First-principles data

formula	space group	system	experimental value	method	remark	result
monoclinic Pt₃TaTeSe₇	Pm, No. 6	-	-	rVV10	-	volume per atom 23 Å^3/atom
AlB2-type CrB2	P6/mmm	-	ordered moment 0.5 μB (hexagonal C32 (AlB2-type), single crystal, for Cr, neutron scattering)	r2SCAN meta-GGA	-	density of states N(E) averaged over approximately E_F ± 0.4 eV 0.399 states/eV per atom; spin polarization near the Fermi level 62.73 %; largest single-site spin moment (m_max) 2.079 μB
Ti₂Ni	-	thin (101)-oriented layer, ~14 Å thick ({310} of the parent cubic lattice)	-	r2SCAN meta-GGA	-	E_vac − E_F 3.1 eV
tetragonal RbCaCl₃(100)	P4/mbm, No. 127	3.7 Å slab	-	HSE06 hybrid DFT	-	calculated minimum direct band gap 5.567 eV
tetragonal FeRhNi₆	P4/mmm, No. 123	neutral missing Fe atom, supercell size: 32 atoms, reference: pure elements	-	r2SCAN+rVV10	doubtful: it includes the strain energy of another functional's geometry	defect formation energy 2.1 eV
monoclinic Sc₂ZrTi₃Nb₂C₈	C2/m, No. 12	-	-	HSE06 hybrid DFT	-	calculated band gap E_g 0.0 eV
tetragonal RuIrCu₂Al₈	P422, No. 89	Ag dopant on a Cu site (next to 8 Al and 2 Ru), 1 in every 8 substituted	-	HSE06 hybrid DFT	-	substitution energy 1.0 eV
hexagonal Nb₂RhAl₃	P6₃/mmc, No. 194	-	-	r2SCAN-L	-	density of states N(E) averaged over approximately E_F ± 0.4 eV 0.608 states/eV per atom